| Compound | Symmetry | System | experiment | Theory | Remark | Result |
|---|---|---|---|---|---|---|
| Zr2CP | P4/mmm | - | - | MACE-MPA-0 (machine-learned potential) | without LO-TO splitting | top zone-centre optical mode 374 cm⁻¹ |
| LiPd4HgAl2 | R-3m, rhombohedral | - | - | PET-OMat-S (machine-learned potential) | - | average volume per atom 15.4 Å³/atom |
| L10 iron palladium | - | - | FePd (alloy, Fm-3m): saturation moment per atom 1.685 μB (magnetic induction) | r²SCAN | - | total magnetic moment per atom 1.73 μB/atom |
| CrTaTe4 | P2/m, monoclinic | FM | - | HSE | - | calculated VBM–CBM gap 0.00 eV |
| B4PN3 | P-43m, cubic | - | - | r²SCAN | without LO-TO splitting | top zone-centre optical mode 1190 cm⁻¹ |
| hcp iron | P6_3/mmc, hexagonal | under 6 GPa pressure | Fe (Im-3m) at ambient pressure: volume 11.70 Å³/atom (8 K, diffraction) | GGA-PBEsol | - | average volume per atom 9.6 Å³/atom |
| hexagonal Na3Sb | P63/mmc | -1.5% biaxial strain in the (0001) plane | - | PBE+D3(BJ) | without LO-TO splitting | top zone-centre optical mode 217 cm⁻¹ |
| K2CdSe2O6 | R-3m, rhombohedral | - | band gap 4.77 eV (powder, UV-vis diffuse reflectance) | r²SCAN | - | calculated VBM–CBM gap 4.52 eV |
| InGaS3 | R-3, rhombohedral | - | - | MACE-MPA-0 (machine-learned potential) | without LO-TO splitting | top zone-centre optical mode 320 cm⁻¹ |
| Cs4NbPtF12 | P-3m1, trigonal | - | - | SevenNet-l3i5 (machine-learned potential) | - | GH 4.11 GPa; polycrystalline Young's modulus (Hill) 10.93 GPa; elastic modulus C11 28.03 GPa; elastic modulus C12 11.55 GPa; elastic modulus C13 6.94 GPa; elastic modulus C33 8.72 GPa |
| ordered Hf0.5Zr0.5GeSe4 | C222, orthorhombic | under 4 GPa pressure | - | GGA-PBE | - | mean density of states in a window of roughly ±0.4 eV centred on EF 0.631 states/eV per atom |
| RhNi3CuAl5 | P4mm, tetragonal | - | - | DFT-LDA | doubtful: it includes the strain energy of another functional's geometry | formation enthalpy -0.68 eV per atom |
| Ti7Cu3Al4 | P4mm, tetragonal | ε_biax = -1% in the (001) plane | - | GGA-PBE | - | mean density of states in a window of roughly ±0.4 eV centred on EF 0.968 states/eV per atom; spin polarisation of the electronic states near the Fermi level 0.74 %; strain energy per atom 1.401 meV per atom; mean in-plane stress (negative in compression) -1.380 GPa |
| copper gallium oxide (CuGaO2) | P4mm, tetragonal | - | - | rev-vdW-DF2 | - | mean density of states in a window of roughly ±0.2 eV centred on EF 0.356 states/eV per atom; average vF 5.223 10⁵ m/s |
| Co4Fe2InGe | P4/nmm, tetragonal | - | - | GGA-PBE | - | crystal density 8.817 g/cm^3; mean nearest-neighbor separation 2.505 Å; lattice constant a 4.119 Å; unit-cell edge length c 11.87 Å; In-site bond length averaged over the 8 nearest neighbours 2.601 Å |
| 4H-silicon carbide | - | +1.5% (0001) biaxial strain, out-of-plane dimension fixed | - | GFN1-xTB (tight binding) | - | strain energy per atom 8.016 meV per atom; mean in-plane stress (negative in compression) 7.338 GPa |
| zinc-blende mercuric selenide | - | ε_biax = -2.4% in the (111) plane | - | PBEsol+D3(BJ)-ATM | - | lowest zone-center optical phonon frequency (negative if imaginary) 136.7 cm⁻¹ |
| ordered Ga0.5Al0.5P | Cm, monoclinic | -2.25% [010] uniaxial strain, lateral dimensions fixed | - | SevenNet-0 (machine-learned potential) | - | strain energy per atom 3.995 meV per atom; σ_uniaxial (tensile > 0) -2.802 GPa |
| NbMoTiVSi4 | Pmm2, orthorhombic | +2.4% (010) biaxial strain, out-of-plane dimension fixed | - | GGA-PBEsol | - | mean density of states in a window of roughly ±0.2 eV centred on EF 0.601 states/eV per atom; strain energy per atom 16.75 meV per atom; mean in-plane stress (negative in compression) 7.426 GPa |
| Sn2CSi | P2_1/m, monoclinic | - | - | GGA-PBEsol | - | average volume per atom 21.0 Å³/atom |
| zinc-blende cadmium selenide | - | ε_[110] = +1%, uniaxial | unstrained CdSe (zinc blende, F-43m): density 5.66 g/cm³ | DFT-LDA | - | crystal density 5.823 g/cm^3; mean nearest-neighbor separation 2.606 Å; shortest center-to-vertex distance in the Se coordination polyhedron 2.606 Å; longest center-to-vertex distance in the Se coordination polyhedron 2.609 Å; average transverse strain -0.370 % |
| Sr2CaHf2O7 | I4mm, tetragonal | under 1.5 GPa pressure | - | PET-MAD-S 1.6 (machine-learned potential) | - | average volume per atom 14.2 Å³/atom |
| Pt4Pd2Si3 | Amm2, orthorhombic | - | - | r²SCAN | - | mean density of states in a window of roughly ±0.2 eV centred on EF 0.219 states/eV per atom |
| ScGaN2 | P3m1 | - | - | GGA-PBEsol | - | lowest zone-center optical phonon frequency (negative if imaginary) 146.0 cm⁻¹; average high-frequency dielectric constant 6.605; directionally averaged long-wavelength refractive index 2.570; ne − no -0.039 |